First-principles data

| Crystal | Space group | System | Theory | Work function [eV] | experiment |
|---|---|---|---|---|---|
| (0 1 0) Ge5NbSiW2 surface | Cm | slab thickness = 9.3 Å | DFT-LDA | 4.54 | - |
| (1 0 0) HfNi2Si2 surface | I4/mmm | slab thickness = 5.6 Å | r2SCAN meta-GGA | 4.69 | - |
| (1 1 1) Mo surface | Im-3m | slab thickness = 5.4 Å | SCAN | 4.03 | work function 4.3 eV (single crystal, (111) face, thermionic emission) |
| (11-20) Au2BiIn surface | P-6m2 | slab thickness = 8.8 Å | GGA-PBE | 4.22 | - |
| Ga3Lu | - | film with its surfaces parallel to the (111) planes, thickness ~10 Å, Al replacing the outermost Ga atoms | PBE+D3(BJ) | 4.17 | - |
| (0001) 4H-Ag surface | P63/mmc | slab thickness = 16.4 Å | DFT-LDA | 4.91 | Ag (Fm-3m): work function 4.52 eV |
| HfO2 | - | (100) film, about 7 Å thick, with S for the outermost O | GGA-PBEsol | 4.22 | - |
| PtAu | P4/mmm | (101) surface, 9.1 Å film | GGA-PBE | 5.18 | - |
| fluorite-type CoSi2 | Fm-3m | (111) surface, 12.4 Å film | GGA-PBE | 5.01 | CoSi2 (Fm-3m): work function 4.77 eV (photoemission in ultrahigh vacuum) |
| PdNiSi4 | R-3m | (11-20) surface, 7.9 Å film | GGA-PBEsol | 4.71 | - |
| (0 1 0) Mo2W surface | C2/m | slab thickness = 4.4 Å | GGA-PBEsol | 4.54 | - |
| (11-20) Au2Ge2MgTi surface | R3m | slab thickness = 8.6 Å | GGA-PBE | 4.22 | - |